Simulation summary

Within SevenNet-l3i5 (machine-learned potential), trigonal SnGe₃Si₈ [#156] (-1% uniaxial strain along [0001]) is found to have a volume of 22.2 Å³/atom.
Within GGA-PBEsol, cubic iron monosilicide (FeSi) [#198] (on the lattice of OsSi) is found to have a density of states within about 0.2 eV of the Fermi level of 0.922 states/eV per atom, a spin polarisation near the Fermi level of -75.09 % and a largest spin moment on one atom of 1.181 μB.
Within GGA-PBEsol, PbTi2SiO6 [P4mm] (remark: doubtful: the gap is so narrow that the bands may be crossed or inverted) is found to have a calculated smallest direct gap of 0.976 eV.
Within GGA-PBEsol, orthorhombic Fe₂LiNaF₆ [#38] (-2% uniaxial strain along [001]) is found to have a lattice constant a of 7.482 Å, a lattice constant b of 2.841 Å, a lattice constant c of 9.974 Å, a density of 4.003 g/cm³, a mean distance to the nearest neighbour of 2.067 Å and a shortest distance from Fe to its first shell of neighbours of 2.049 Å.
Within GGA-PBE, a free-standing 2D crystal of ZrTiPTe₂ is found to have a density of states within about 0.2 eV of the Fermi level of 0.460 states/eV per atom.
Within revPBE, CsSnI2Br [P4/mmm] (+2.4% biaxial strain in the (001) plane) (remark: doubtful) is found to have an energy relative to the unstrained cell of 6.125 meV/atom.
orthorhombic Al₂B₄N₃As₃ [#38] was studied in r2SCAN+rVV10, where its volume equals 15.2 Å³/atom.
Within GGA-PBE, Hf4AlC3 [P63/mmc] is found to have a density of 10.95 g/cm³, a mean distance to the nearest neighbour of 2.358 Å, a lattice constant a of 3.298 Å, a lattice constant c of 25.00 Å and a mean distance from the Hf site to its first shell of neighbours of 2.308 Å.
Within PET-OMat-S (machine-learned potential), tetragonal Sn₄SeSTe₂ [#123] is found to have a lowest optical phonon at the zone centre (negative if imaginary) of -116.6 cm⁻¹.
W4Se7Te [Cm] (-1.2% biaxial strain in the (100) plane) was studied in PET-OMat-S+D3(BJ) (machine-learned potential), where its energy relative to the unstrained cell equals 3.852 meV/atom and its mean in-plane stress, positive in tension equals -2.568 GPa.
Mg2Co3Ni3C2 [P-4m2] was studied in PET-OMat-S (machine-learned potential), where its lowest optical phonon at the zone centre (negative if imaginary) equals 110.5 cm⁻¹.
Within WC, goethite (HFeO₂) [#62] (+2% biaxial strain in the (010) plane) is found to have a net moment of 0.00 μB/atom.
Within MACE-MPA-0 (machine-learned potential), AlIn2GaN2As2 [P2] (+1.6% uniaxial strain along [010]) is found to have a volume of 18.9 Å³/atom.
SrO [P63/mmc] (started as P63/mmc) was studied in RPBE, where its energy of formation equals -2.47 eV/atom. Experiment gives SrO (Fm-3m) a formation enthalpy of -592 kJ/mol (298 K).
Within GLLB-SC, Ruddlesden-Popper strontium orthotitanate is found to have a calculated smallest direct gap of 4.205 eV.
Within WC, CuAu-type copper indium diselenide (+2% biaxial strain in the (001) plane) (remark: without LO-TO splitting) is found to have a top optical phonon of 199 cm-1. Experiment gives unstrained CuInSe2 (I-42d) a highest zone-centre phonon of 212 cm⁻¹ (unpolarised far-infrared reflectivity).